DFT results

Crystal & Space group & System & Functional & Remark & Result & experiment \\
\hline
Rh & - & thin film exposing the (111) face, roughly 11 angstroms thick & WC & - & average DOS within approximately ±0.2 eV of the Fermi level 1.436 states/eV per atom & - \\
TlCu$_2$Se$_2$ & I4/mmm, No. 139 & - & PET-MAD-S 1.6 (machine-learned potential) & - & formation energy per atom -0.32 eV per atom & formation enthalpy -118.6 kJ/mol (298 K, EMF of cells with a Cu+ solid electrolyte) \\
ZnCdTe$_2$ & R3m, No. 160 & (11-20) slab, film thickness 4.5 Å & PBE0@PBE & - & VBM depth below vacuum 6.31 eV & - \\
MgCdO2 & P4/mmm & - & AM05 & - & cell volume per atom 11.7 A^3/atom & - \\
RbCsSe & P4/nmm, No. 129 & (100) slab, film thickness 11.5 Å & DFT (PBEsol) & - & VBM depth below vacuum 3.23 eV & - \\
K2MnF4 & I4/mmm & (001) surface, 6.6 Å film & DFT (PBEsol) & - & largest local magnetic moment (spin contribution) 4.108 μB & - \\
MoSSe & P-6m2 & neutral S interstitial, 24-atom cell & DFT (PBE) & - & calculated maximum bandgap in the neighbourhood of the Fermi energy 0.365 eV; calculated HOMO-LUMO energy gap ΔE$_{HL}$ 0.365 eV & MoSSe (P3m1): band gap 1.96 eV (film, 1 layer, 13 K, scanning tunnelling spectroscopy) \\
NiCoRu$_2$ & Pmmm, No. 47 & (110) slab, film thickness 6.3 Å & DFT (PBEsol) & doubtful & total magnetic moment per atom 0.27 μB per atom & - \\